Calculated properties

## Pd8In [I4/mmm], (110) surface, 17.6 Å film
HSE06 results
WF: 5.02 eV

## 4Hb-TaS$_2$, free-standing 2D crystal, 1 layer thick
HISS+SOC results
WF: 5.19 eV
expt.: TaS2 (P-3m1): work function = 5.2 eV

## AuCaAs [P$\bar{6}$m2, hexagonal], (11$\bar{2}$0) facet, slab thickness = 19.5 Å
HSE06 results
WF: 3.88 eV

## YNiZn3 [P21/m], (100) surface, 12.1 Å film
vdW-DF results
WF: 2.55 eV